Simulation summary

At the HSE06 with spin-orbit coupling level, CsScSe2O6 [Pnma, orthorhombic] (structure relaxed at the r²SCAN level) shows a computed band gap of 5.85 eV. Measurements on CsScSe2O6 (Pnma) find an optical gap of 5.2 eV (298 K, UV-vis diffuse reflectance). According to HSEsol, stannite Cu2ZnGeSe4 [I-42m] has a computed band gap of 0.90 eV. As measured, Cu2ZnGeSe4 (phase not stated) has a band gap of 1.6 eV (direct). According to HISS, Nb3KO8 [Cmcm, orthorhombic] (structure relaxed at the r²SCAN level) has a computed band gap of 4.91 eV. In experiments on Nb3KO8 (Cmcm), the band gap is 3.7 eV (powder). According to r2SCAN0, 2H-MoSe2 [P63/mmc, hexagonal] (geometry optimized at the r²SCAN+rVV10 level) has a computed band gap of 2.15 eV. In the lab, it shows a band gap of 1.1 eV (2H, indirect, bulk). At the vdW-DF3-opt2 level, KSb [P21/c, monoclinic] shows a computed band gap of 0.69 eV. Experimentally, it has a band gap of 0.9 eV. At the HSE06+D3 level, tetragonal BiOI [P4/nmm, tetragonal] shows a computed band gap of 2.43 eV. Measurements on it find a band gap of 1.8 eV (PbFCl type, approximate). At the HSEsol level, corundum-type Ta2Mg4O9 [P-3c1, trigonal] shows a computed band gap of 6.01 eV. At the SCAN level, rocksalt SrTe shows a computed band gap of 2.11 eV. Measurements on it find a smallest direct gap of 3.6 eV (optical spectroscopy). According to PBEsol-1/2, rocksalt LiCl (structure relaxed at the r²SCAN level) has a computed band gap of 8.65 eV. Experiment gives LiCl (Fm-3m) a band gap of 9.4 eV (rock salt, mostly low-temperature values). At the HSEsol level, chalcopyrite InAgS2 [I-42d, tetragonal] shows a computed band gap of 1.40 eV. Experimentally, it has a band gap of 1.9 eV (chalcopyrite). According to PBEsol, YbTe [Fm-3m, cubic] has a computed band gap of 0.00 eV. Measurements on it find a band gap of 1.7 eV (lower end of a quoted experimental range). According to PBE0, ZnSb2O6 [P42/mnm, tetragonal] (structure relaxed at the r²SCAN level) has a computed band gap of 3.49 eV. In the lab, it shows a band gap of 3.31 eV (single crystal, 295 K, UV-vis absorption edge). At the r2SCAN+D3 level, Re4Si7 [Cm, monoclinic] shows a computed band gap of 0.00 eV. Experiment gives ReSi1.75 (alloy) a band gap of 0.16 eV (single crystal, from high-temperature intrinsic region, resistivity vs temperature). According to r2SCANh, Fe2MgO4 [Imma, orthorhombic] (after r2SCAN+U structural relaxation) has a computed band gap of 2.17 eV. According to HSE06, Ag2MoO4 [Fd-3m] (on the r2SCAN structure) has a computed band gap of 3.60 eV. Measurements on it find an optical gap of 3.38 eV (the highest of five samples, the lowest being 3.30 eV, at an unstated temperature, by diffuse reflectance, on a powder). According to G0W0@r2SCAN, plus r2SCAN's shift by spin-orbit coupling, cubic ZnSe (structure relaxed at the r²SCAN level) has a computed band gap of 2.64 eV. Measurements on it find a band gap of 2.7 eV (p-type). According to G0W0@r2SCAN, plus r2SCAN's shift by spin-orbit coupling, tetragonal AuCsI3 perovskite (geometry optimized at the r²SCAN+rVV10 level) has a computed band gap of 0.83 eV. In the lab, it shows a band gap of 1.06 eV (powder, optical absorption edge). At the optB88-vdW level, cubic PbCsCl3 shows a computed band gap of 2.11 eV. At the r2SCAN+D4 level, DyVO4 [I41/amd] (remark: 4f levels left out) shows a computed band gap of 3.35 eV. In the lab, it shows a band gap of 3.65 eV (powder, diffuse reflectance). According to HSE06, triclinic TlSbS2 has a computed band gap of 2.19 eV. In experiments on it, the band gap is 1.56 eV (300 K, indirect, reflectivity). According to an optimally tuned hybrid with spin-orbit coupling, Cd3Cs2Te4 [Ibam, orthorhombic] (geometry optimized at the r²SCAN+rVV10 level) has a computed band gap of 2.78 eV. As measured, it has a band gap of 2.45 eV (direct). At the rVV10 level, Ga3Fe [P42/mnm, tetragonal] shows a computed band gap of 0.49 eV. According to optB86b-vdW, defect chalcopyrite In2ZnTe4 has a computed band gap of 0.81 eV. In experiments on it, the band gap is 1.4 eV (indirect, photoconductivity). According to DD-RSH-CAM, AuRbI3 [C2/m, monoclinic] (geometry optimized at the r²SCAN+rVV10 level) (remark: without spin–orbit coupling, which may invert its bands) has a computed band gap of 1.04 eV. Experiment gives AuRbI3 (C2/m) a band gap of 1.11 eV (distorted double perovskite, monoclinic, powder absorption spectroscopy).